DFT results

Formula & Symmetry & Method & Volume [Å^3/atom] & expt. \\
\hline
C6H24Ba2N2NiO24 & #2 & r2SCAN+U+rVV10 & 9.4 & volume 9.90 Å³/atom (294 K, diffraction) \\